Q: What does DFT (PBE) give for tetragonal HfSi$_2$ (hafnium disilicide) (I4/mmm)?
A: The ρ is 8.043 g/cc, the mean NN distance is 2.681 Å, the unit-cell parameter a is 3.273 Å, the unit-cell parameter c is 9.043 Å and the average Hf-site bond length (10 nearest neighbors) is 2.854 Å.
In experiments on HfSi2 (Cmcm), the density is 8.02 g/cm³.

Q: What does DFT (r2SCAN) give for hexagonal close-packed lanthanum (biaxially strained by -1.6% in the (0001) plane)?
A: The density of electronic states g(E) within roughly 0.2 eV on either side of the Fermi level is 1.848 states/eV per atom, the average v$_F$ is 3.676 10⁵ m/s and the direction-averaged in-plane stress σ$_{ip}$ (positive for tension) is -0.746 GPa.

Q: What does DFT (PBEsol) give for α-GeTe (R3m) (remark: without LO-TO splitting)?
A: The top zone-centre optical mode is 124 cm-1.
Experiment gives it a highest zone-centre phonon of 127 cm⁻¹ (rhombohedral ferroelectric, Raman scattering).

Task: estimate the optB88-vdW result for monoclinic Nb$_3$W$_4$ (Cm) (strained +4.5% in shear between [010] and [001]).
Answer: E$_{strain}$ 11.87 meV per atom and shearing stress 4.880 GPa